Calculated properties

hybrid DFT (HSE06) run on Ag (Fm-3m) finished: V/N = 17.7 A^3/atom; vs measured: volume 17.06 Å³/atom (diffraction)
r²SCAN+D3 run on tetragonal Ca2MgSi2O7 (P-421m) finished: V/N = 12.5 A^3/atom; vs measured: volume 12.82 Å³/atom (348 K, diffraction)
optB88-vdW run on tetragonal K3NaSn3Se8 (P4/nbm) finished: V/N = 30.6 A^3/atom
vdW-DF2 run on cubic GaV4S8 finished: V/N = 19.3 A^3/atom; vs measured: volume 17.34 Å³/atom (diffraction)
PET-OMATPES (a learned potential that was trained on r²SCAN), at its own relaxed structure and not DFT's run on zinc-blende GaAs (F-43m) finished: V/N = 22.8 A^3/atom; vs measured: volume 22.59 Å³/atom (diffraction)
DFT (r2SCAN) run on AlB2-type ZrB2 (P6/mmm) finished: V/N = 10.3 A^3/atom; vs measured: volume 10.18 Å³/atom (diffraction)
BLYP run on orthorhombic CsSmGeSe4 (P212121) finished: V/N = 36.1 A^3/atom; vs measured: volume 31.04 Å³/atom (298 K, diffraction)
vdW-DF-cx run on monoclinic La2MgTiO6 (P21/c) finished: V/N = 12.1 A^3/atom; vs measured: volume 12.10 Å³/atom (diffraction)
revTPSS run on B4C (Cm) finished: V/N = 7.2 A^3/atom
vdW-DF2 run on orthorhombic I finished: V/N = 47.4 A^3/atom; vs measured: volume 42.63 Å³/atom (diffraction)
r²SCAN0 run on spinel-type K2Cd(CN)4 finished: V/N = 24.1 A^3/atom; vs measured: volume 24.06 Å³/atom (diffraction)
PBE+U run on spinel HgCr2Se4 finished: V/N = 23.7 A^3/atom